* Ca5Li2 in C2/c: PBEsol density ρ 1.438 g/cm³, mean NN distance 3.390 Å, unit-cell parameter a 16.98 Å, b-axis length 5.805 Å, lattice constant c 10.26 Å, ∠(a, c) of the conventional cell 101.9 °
* orthorhombic La2RuFeSi4 in #38: PBEsol E_f -0.78 eV/atom
* monoclinic K2NiPbO4 in #10, spins alternating (010) planes: HSE06 maximum atom-resolved spin moment 1.750 μB
* rhombohedral PuGa in #166: PBEsol (remark: not the ground state) net spin moment 2.06 μ_B/atom
* tetragonal sodium bismuth sulfide (NaBiS2) in #141, +1% uniaxial strain along [110], other dimensions held: r2SCAN energy difference ΔE with respect to the unstrained lattice 0.733 meV atom⁻¹, uniaxial stress σ (positive in tension) 1.074 GPa
* Ba2UP2O10 in C2/m, +2.25% biaxial strain in the (100) plane, other dimensions held: r2SCAN calculated electronic band gap 2.47 eV
* rhombohedral CGe11Si2 in #160: PET-OMat-S (machine-learned potential) G_VRH 45.33 GPa, Hill-averaged Young's modulus 110.5 GPa, C11 127.9 GPa, C12 38.93 GPa, C13 26.47 GPa, C33 150.8 GPa
* rhombohedral Cd3Zn5Se4Te4 in #160, -2.25% uniaxial strain along [0001], other dimensions held: PET-OMAD-S (machine-learned potential) energy difference ΔE with respect to the unstrained lattice 4.093 meV atom⁻¹, uniaxial stress σ (positive in tension) -2.176 GPa
* rhombohedral GeHfO3 in #160: vdW-DF-cx minimum optical phonon frequency ω_min at the Γ point (imaginary modes negative) 153.2 cm^-1
* Zr3N in P6322: MS1 (remark: doubtful: the average over energy may be far from the value at the Fermi level itself, and can even change the other way) density of electronic states g(E) within roughly 0.2 eV on either side of the Fermi level 0.566 states/eV per atom
* trigonal Pb3STe2 in #156: LDA (remark: doubtful) average volume per atom 37.9 Å^3/atom
* tetragonal Ca2MgPt4Al3 in #115: PBEsol average volume per atom 18.6 Å^3/atom
* rhombohedral SiCl3 in #148, -2.4% biaxial strain in the (0001) plane, other dimensions held: HLE17 calculated lowest direct bandgap 5.982 eV
* trigonal V3MoN2 in #156: PET-MAD-S 1.6 (machine-learned potential) average volume per atom 10.7 Å^3/atom
* tetragonal V5MnOs4 in #123: MACE-MPA-0 (machine-learned potential) minimum optical phonon frequency ω_min at the Γ point (imaginary modes negative) 56.05 cm^-1
* Mg8Al in I4/mmm: rev-vdW-DF2 (remark: doubtful: it includes the strain energy of another functional's geometry) E_f 0.01 eV/atom
* tetragonal Sr2PtAuIn12 in #139: HSE06 density of electronic states g(E) within roughly 0.4 eV on either side of the Fermi level 0.276 states/eV per atom
* orthorhombic BaSrCuP2 in #36, +2% biaxial strain in the (001) plane: r2SCAN longest center-to-vertex distance in the Sr coordination polyhedron 3.436 Å, strain along the (001) plane normal -2.526 %
* Pb2SnTiO6 in Fm-3m: MACE-MPA-0+D3(BJ) (machine-learned potential) G_VRH 33.94 GPa, Hill-averaged Young's modulus 95.45 GPa, C11 284.2 GPa, C12 112.1 GPa, C44 16.07 GPa, Poisson's ratio (Hill) 0.406
* monoclinic La4ZnCd2HgSi4 in #5: PET-OMAD-S (machine-learned potential) average volume per atom 23.4 Å^3/atom
* cubic Sr2FeZnO6 in #225, at 9 GPa: r2SCAN spectral reflectance at 589 nm 41.45 %, real part of the complex refractive index at 589 nm 3.648, k (589 nm) 1.822, real part of the complex refractive index at 193 nm 1.259, k (193 nm) 0.374
* monoclinic zinc tantalate (ZnTa2O6) in #5, -1.2% biaxial strain in the (001) plane: PET-MAD-S 1.6 (machine-learned potential) average volume per atom 12.2 Å^3/atom; vs experiment: unstrained ZnTa2O6 (Pbcn): volume = 11.32 Å³/atom (diffraction)
* AgMnTiS4 in Imma: MACE-MPA-0 (machine-learned potential) bulk modulus B0 68 GPa
* trigonal TaNbN2 in #164: r²SCAN+rVV10 density of electronic states g(E) within roughly 0.2 eV on either side of the Fermi level 0.260 states/eV per atom, average band velocity magnitude at EF 4.412 10⁵ m/s